Computed values

HSE06 hybrid DFT predicts that MgZrCo₄ [F4̄3m] has a magnetization M of 1.05 μ_B/atom. HISS gives NiFe₅ [P2/m] a magnetization M of 2.69 μ_B/atom. HSE06 hybrid DFT gives Hf₄CoPd [P4/mmm] a magnetization M of 0.10 μ_B/atom. DFT-LDA gives B2 MnPd (+2% biaxial strain in (110), no Poisson relaxation) (remark: not the ground state) a magnetization M of 2.15 μ_B/atom. vdW-DF-cx predicts that 1T-manganese diselenide has a magnetization M of 0.99 μ_B/atom. Experimentally, MnSe2 (P-3m1) has a saturation moment per atom of 1.3 μB (monolayer, film, approximate, MBE-grown on GaSe-seeded GaAs). HISS gives BaMn₂Sn₂ [I4/mmm] (shear strain of +0.75% between the [100] and [001] directions) a magnetization M of 0.00 μ_B/atom. AM05 gives Co₄Ga₃Ge [P4/mmm] a magnetization M of 0.18 μ_B/atom. HSE06 hybrid DFT gives YCo4Ga [F-43m] (-3% uniaxial strain along [001]) a magnetization M of 1.19 μ_B/atom. Measurements on unstrained YCo4Ga (alloy, P6/mmm) find a saturation moment per atom of 0.7167 μB (4 K, magnetisation to 9 T). DFT-LDA predicts that TaVAu₆ [Cmmm] has a magnetization M of 0.25 μ_B/atom. SCAN+rVV10 predicts that MgVI₄ [R3̄m] (+2.4% [112̄0] uniaxial strain) has a magnetization M of 0.50 μ_B/atom. r²SCAN-L predicts that cubic Mn₂NiGa has a magnetization M of 1.89 μ_B/atom. r2SCAN meta-GGA predicts that L12 FePt₃ (remark: not the ground state) has a magnetization M of 1.19 μ_B/atom. As measured, FePt3 (disordered, Fm-3m) has a saturation moment per atom of 1 μB (disordered by plastic deformation, 24.9 at.% Fe). DFT (PBEsol) gives Mn₃PtN [P4̄m2] a magnetization M of 0.00 μ_B/atom. DFT-LDA predicts that VPtGa [P-62m] has a magnetization M of 0.00 μ_B/atom. HSE06 hybrid DFT gives CsRb₃Fe₂O₄ [Amm2] a magnetization M of 0.80 μ_B/atom. DFT (PBEsol) predicts that CoPd₂Ni [P4/mmm] has a magnetization M of 0.83 μ_B/atom.